{"formula": "trippkeite (copper(II) metaarsenite)", "xc": "PBE", "formation energy per atom [eV/atom]": -0.99}
{"formula": "lanthanum zirconate pyrochlore", "measured": "shear modulus = 94.2 GPa (pyrochlore, ceramic, 298 K, fully dense value, ultrasonic pulse-echo), Young's modulus = 236.2 GPa (polycrystal, 95.5% dense, pulse-echo), Poisson's ratio = 0.268 (pyrochlore, 298 K, ultrasonic pulse-echo)", "xc": "revPBE+D3", "shear modulus (isotropic average) [GPa]": 84.4, "isotropic Young's modulus [GPa]": 215, "aggregate Poisson's ratio": 0.275, "c11 [GPa]": 266, "c12 [GPa]": 106, "c13 [GPa]": 106}
{"formula": "cubic perovskite rubidium cobalt fluoride", "case": "structure relaxed with r2SCAN+D4", "measured": "refractive index = 1.511 (at 589 nm)", "xc": "PBEsol+U", "remark": "on the structure from r²SCAN+D4, of the electrons alone, at long wavelengths", "refractive index": 1.64, "n_max − n_min": 0.000}
{"formula": "vacancy-ordered double perovskite cesium tellurium bromide", "sg": "Fm-3m", "measured": "optical gap = 2.2 eV (optical)", "xc": "r²SCAN0", "calculated band gap [eV]": 3.45}
{"formula": "orthorhombic BaSn2S5 (barium tin sulfide)", "sg": "Pccn", "xc": "PBE", "formation energy per atom [eV/atom]": -0.85}
{"formula": "monoclinic VLaI5O16", "sg": "P2_1/c", "xc": "PBEsol", "site-resolved spin magnetic moment of V [Bohr magnetons]": 0.64}
{"formula": "A15 trichromium silicide", "xc": "HSEsol", "bulk modulus [GPa]": 104}
{"formula": "SrGa2O4", "sg": "P21/c", "xc": "revPBE", "remark": "of the electrons alone, at long wavelengths", "refractive index": 1.83, "n_max − n_min": 0.0459}
{"formula": "zinc-blende CuCl", "sg": "F-43m", "measured": "volume = 19.90 Å³/atom (diffraction)", "xc": "PBE", "volume [Å3/atom]": 19.9}
{"formula": "tetragonal lanthanum copper oxyselenide", "sg": "P4/nmm", "case": "r2SCAN-optimized structure", "measured": "band gap = 2.8 eV (direct)", "xc": "DD-r²SCANH with spin-orbit coupling", "calculated band gap [eV]": 2.80}
{"formula": "spinel zinc thiochromite", "sg": "Fd-3m", "xc": "LDA", "c33 [GPa]": 153, "c44 [GPa]": 38.5, "c66 [GPa]": 38.5}
{"formula": "rhombohedral chromium tribromide", "sg": "R-3", "measured": "formation enthalpy = -432.6 kJ/mol (298.15 K)", "xc": "HSE06", "formation energy per atom [eV/atom]": -1.10}
{"formula": "orthorhombic Th2Se5 (thorium selenide)", "sg": "Pbcn", "case": "r2SCAN-optimized structure", "xc": "HISS", "calculated band gap [eV]": 1.59}
{"formula": "cubic strontium titanate", "sg": "Pm-3m", "measured": "highest zone-centre phonon = 546 cm⁻¹ (cubic perovskite, earlier experimental reports)", "xc": "SCAN", "remark": "without LO-TO splitting", "highest Γ-point phonon frequency [cm-1]": 547}
{"formula": "tetragonal ZnNa2Ge2Se6", "sg": "I4/mcm", "xc": "RPBE", "formation energy per atom [eV/atom]": -0.60}
{"formula": "scheelite-type BaWO4", "sg": "I41/a", "xc": "PBEsol", "highest Γ phonon frequency (with NAC) [cm-1]": 919}